First-principles data

crystal & space group & system & method & remark & result & observed \\
\hline
In2 S8 Zn5 & I-4m2 & - & PET-OMat-S (machine-learned potential) & - & lowest zone-centre optic mode frequency (negative when imaginary) 50.43 cm^-1; mean phonon thermal conductivity κ_ph at a temperature of 300 K 8.404 W m⁻¹ K⁻¹; lattice thermal conductivity perpendicular to the c axis at 300 K 8.275 W m⁻¹ K⁻¹; c-axis phonon thermal conductivity κ_ph at T = 300 K 8.663 W m⁻¹ K⁻¹; Tr(κ_L)/3 at 300 K with zero isotopic mass variance 8.553 W m⁻¹ K⁻¹ & - \\
As2 B4 N1 P1 & Pm & - & GFN1-xTB (tight binding) & - & lowest zone-centre optic mode frequency (negative when imaginary) -78.51 cm^-1 & - \\
CuAl2-type Ta2Ni & I4/mcm & -2% biaxial strain in the (100) plane & PBEsol & - & lowest zone-centre optic mode frequency (negative when imaginary) 85.05 cm^-1 & - \\
AgGaSeTe & Cc & at 3 GPa & PBEsol & - & lowest zone-centre optic mode frequency (negative when imaginary) 16.62 cm^-1 & - \\
Al2 Ga3 P4 Sb1 & R3m & - & r2SCAN & - & lowest zone-centre optic mode frequency (negative when imaginary) 44.69 cm^-1; mean phonon thermal conductivity κ_ph at a temperature of 300 K 23.98 W m⁻¹ K⁻¹; lattice thermal conductivity perpendicular to the c axis at 300 K 30.68 W m⁻¹ K⁻¹; Tr(κ_L)/3 at 300 K with zero isotopic mass variance 24.50 W m⁻¹ K⁻¹ & - \\
Co3 Mn4 Pt1 & Im-3m & - & PBEsol & - & lowest zone-centre optic mode frequency (negative when imaginary) 127.3 cm^-1 & - \\
Z-phase TaCrN & - & (100) plane strained biaxially by +1%, remaining dimensions unchanged & r2SCAN & - & lowest zone-centre optic mode frequency (negative when imaginary) 108.8 cm^-1 & - \\
Al1 Lu2 O6 Y1 & R-3 & - & PET-OMAD-S (machine-learned potential) & - & lowest zone-centre optic mode frequency (negative when imaginary) 104.5 cm^-1 & - \\
O1 Sc1 Se2 Y1 & P4/nmm & - & PBEsol & - & lowest zone-centre optic mode frequency (negative when imaginary) 21.33 cm^-1 & - \\
In3Ga2Tl2P7 & R3m & - & GFN1-xTB (tight binding) & - & lowest zone-centre optic mode frequency (negative when imaginary) 26.12 cm^-1 & - \\
Br3 F1 H1 Na5 & Cm & - & r2SCAN & - & lowest zone-centre optic mode frequency (negative when imaginary) 42.21 cm^-1; mean clamped-ion dielectric constant 2.600; orientationally averaged refractive index in the long-wavelength limit 1.613 & - \\
Zr2VC2N & P-3m1 & - & PET-OMAD-S (machine-learned potential) & - & lowest zone-centre optic mode frequency (negative when imaginary) 150.1 cm^-1 & - \\
Ba1 O6 Pt1 Te1 & P312 & - & r2SCAN & - & lowest zone-centre optic mode frequency (negative when imaginary) 90.24 cm^-1; mean clamped-ion dielectric constant 4.023; orientationally averaged refractive index in the long-wavelength limit 2.006; birefringence (n_e − n_o) -0.337 & - \\
SrCaSe4 & P2/c & - & SevenNet-0 (machine-learned potential) & - & lowest zone-centre optic mode frequency (negative when imaginary) 28.93 cm^-1 & - \\
Al1 Sb1 & F-43m & -1.2% (001) biaxial strain & r2SCAN & - & lowest zone-centre optic mode frequency (negative when imaginary) 319.4 cm^-1; mean phonon thermal conductivity κ_ph at a temperature of 300 K 59.12 W m⁻¹ K⁻¹; lattice thermal conductivity perpendicular to the c axis at 300 K 58.03 W m⁻¹ K⁻¹; c-axis phonon thermal conductivity κ_ph at T = 300 K 61.29 W m⁻¹ K⁻¹; Tr(κ_L)/3 at 300 K with zero isotopic mass variance 61.67 W m⁻¹ K⁻¹ & unstrained Al1 Sb1 (F-43m): thermal conductivity = 57 W/(m K) (300 K, handbook value); unstrained Al1 Sb1 (sphalerite, F-43m): thermal conductivity = 60 W/(m K) (300 K); unstrained Al1 Sb1 (zincblende, F-43m): thermal conductivity = 57 W/(m K) (298 K) \\
N2 Nb1 Ta1 & Pmc21 & - & PET-OMAD-S (machine-learned potential) & - & lowest zone-centre optic mode frequency (negative when imaginary) 87.61 cm^-1 & - \\
Ir1 Ru1 W2 & I4/mmm & lattice fixed to that of W2IrCo & MACE-MPA-0 (machine-learned potential) & - & lowest zone-centre optic mode frequency (negative when imaginary) 127.1 cm^-1 & - \\
Lu1 P2 Ti2 Zr1 & I4mm & - & PET-OMat-S (machine-learned potential) & - & lowest zone-centre optic mode frequency (negative when imaginary) 121.2 cm^-1 & - \\
Bi1 I6 Rh1 & C2 & uniaxial strain ∥ [100]: -2.25% & HSE06+D3(BJ) & - & lowest zone-centre optic mode frequency (negative when imaginary) 22.66 cm^-1 & - \\
Ag3 Au2 Cd1 Pd6 & I4mm & - & SevenNet-0 (machine-learned potential) & - & lowest zone-centre optic mode frequency (negative when imaginary) 52.07 cm^-1 & - \\
Ca1 Ir2 O6 & P-31m & - & r2SCAN & doubtful & lowest zone-centre optic mode frequency (negative when imaginary) -224.5 cm^-1 & - \\
Al1 Y1 Zr2 & P4/mmm & lattice fixed to that of ScZr2Al & HSE06 & - & lowest zone-centre optic mode frequency (negative when imaginary) 151.8 cm^-1 & - \\
B2 F10 Li3 Na1 & C2/m & +1% (001) biaxial strain & PBEsol & - & lowest zone-centre optic mode frequency (negative when imaginary) -53.09 cm^-1 & - \\
CsRbLiRhBr6 & P3m1 & -1.5% biaxial strain in the (11-20) plane & r2SCAN & - & lowest zone-centre optic mode frequency (negative when imaginary) 36.92 cm^-1; mean clamped-ion dielectric constant 3.517; orientationally averaged refractive index in the long-wavelength limit 1.875 & - \\
HgPbSnSe3 & P3m1 & - & PET-MAD-S 1.6 (machine-learned potential) & - & lowest zone-centre optic mode frequency (negative when imaginary) 42.00 cm^-1 & - \\
RbBaSrO6Br & R3m & on the lattice of RbBaSrO6I & PBEsol & - & lowest zone-centre optic mode frequency (negative when imaginary) 28.41 cm^-1 & - \\
YNiB2 & Amm2 & +2.25% uniaxial strain along [100] & LDA & - & lowest zone-centre optic mode frequency (negative when imaginary) 142.7 cm^-1 & - \\
Ca2 H5 Ir1 & I4mm & lattice fixed to that of Sr2IrH5 & r2SCAN & - & lowest zone-centre optic mode frequency (negative when imaginary) 105.2 cm^-1 & - \\
LaCuS2 & P3m1 & at 2 GPa & PBEsol & - & lowest zone-centre optic mode frequency (negative when imaginary) 82.37 cm^-1; mean clamped-ion dielectric constant 9.127; orientationally averaged refractive index in the long-wavelength limit 3.021; birefringence (n_e − n_o) -0.005 & - \\
Cd1 P1 Rb1 & P63/mmc & - & PBEsol & - & lowest zone-centre optic mode frequency (negative when imaginary) 44.55 cm^-1 & - \\
Mn6 S1 Se4 Te1 & Cm & - & PET-OMat-S (machine-learned potential) & - & lowest zone-centre optic mode frequency (negative when imaginary) 36.66 cm^-1 & - \\
Pd5 Sn7 & I4mm & uniaxial strain ∥ [100]: -4.5% & PBEsol & - & lowest zone-centre optic mode frequency (negative when imaginary) 53.72 cm^-1 & - \\